Calculated properties

Crystal; Symmetry; System; Theory; Remark; Result; lab value
Sn3Ge3S2Te4; Cm; -; DFT (PBEsol); -; formation energy -0.23 eV per atom; -
NaYSeTe; R3m; -; WC; -; theoretical smallest direct gap 2.123 eV; -
Ag2LaZn3; P6/mmm; -; DFT (PBEsol); -; "density of states within about 0.2 eV of the Fermi level 0.499 states/eV per atom; shear modulus (Hill average) 41.21 GPa; Young's modulus (Hill average) 107.2 GPa; elastic constant C11 143.1 GPa; elastic constant C12 62.01 GPa; elastic constant C13 58.13 GPa"; -
Cd3ZnS2Te2; P3m1; P = 3 GPa; Stillinger-Weber (force field); -; lowest optical phonon at the zone centre (negative if imaginary) 44.63 cm⁻¹; -
BaMgBiH; P4/nmm; -; r2SCAN meta-GGA; -; lowest optical phonon at the zone centre (negative if imaginary) 56.50 cm⁻¹; -
GaBP2; P-4m2; (110) biaxial strain, ε_∥ = +2.4%, ε_⊥ = 0; WC; -; "energy relative to the unstrained cell 15.07 meV/atom; mean in-plane stress, positive in tension 6.148 GPa"; -
MgSnF6; R-3; -; DFT (PBEsol); -; theoretical smallest direct gap 3.830 eV; -
AuZn5; P-62m; -1% (0001) biaxial strain; r2SCAN+rVV10; -; "density of states within about 0.2 eV of the Fermi level 0.172 states/eV per atom; energy relative to the unstrained cell 2.099 meV/atom; mean in-plane stress, positive in tension -2.159 GPa"; -
CaPbTi2O6; Amm2; -; DFT (PBEsol); doubtful: two programs disagree under PBEsol; "mean linear thermal expansion coefficient at 300 K 1.561 10⁻⁶/K; mean Grüneisen parameter at 300 K 0.076"; -
Li2O; Fm-3m; +0.8% uniaxial strain along [110]; HSE06+BSE; -; "binding energy of the lowest direct exciton 0.970 eV; energy of the lowest bright exciton 6.105 eV; refractive index at 589 nm with excitons 1.834"; unstrained Li2O (Fm-3m): refractive index 1.64 (at 590 nm)
La2Rh3Au; R-3m; -; DFT (PBEsol); -; bulk modulus 145 GPa; -
ScAg3As2O8; C2/m; -; HSE06 hybrid DFT; -; theoretical band gap 2.63 eV; -
CuAl2-type Ta2Ni; I4/mcm; +2% (100) biaxial strain; rev-vdW-DF2; -; volume 15.7 Å³ per atom; unstrained Ta2Ni (I4/mcm): volume 15.69 Å³/atom (diffraction)
orthorhombic BaSi2; Pnma; uniaxial strain ε = -1% along [010]; DFT (PBEsol); -; volume 27.6 Å³ per atom; unstrained BaSi2 (Pnma): volume 29.03 Å³/atom (diffraction)
rock-salt ZnO; -; uniaxial strain ε = -0.5% along [001]; HSE06 hybrid DFT; -; volume 9.8 Å³ per atom; unstrained ZnO (P63mc): volume 11.90 Å³/atom (293 K, diffraction)
Ag2SCl6; C2/m; -; r2SCAN+rVV10; -; hole mass (harmonic mean over directions) 2.176 m_e; -
Sc2TiSnO7; Cm; -; r2SCAN meta-GGA; -; static dielectric constant 11.6; -
ZrTe; P-6m2; +1.6% (10-10) biaxial strain; HSE06 hybrid DFT; -; "energy relative to the unstrained cell 7.067 meV/atom; mean in-plane stress, positive in tension 3.028 GPa"; -
PtGaSi; F-43m; -; vdW-DF-cx; -; volume 16.9 Å³ per atom; -
cinnabar (HgS); P3221; -1.6% biaxial strain in the (11-20) plane; HSE06+D3(BJ); -; theoretical band gap 2.01 eV; unstrained HgS (P3121): band gap 2.0 eV (red form)
Al3BN4; P-43m; P = 3 GPa; HSE06 hybrid DFT; -; theoretical smallest direct gap 4.656 eV; -
In2Ga2AlSb5; R3m; -; r2SCAN+D3(BJ)+SOC; -; volume 31.0 Å³ per atom; -
CsInO2; R3m; -; TM; -; formation energy -1.58 eV per atom; -
Ni2ZnSb; Fm-3m; -; MACE-MPA-0 (machine-learned potential); without LO-TO splitting; highest zone-center phonon 144 cm⁻¹; -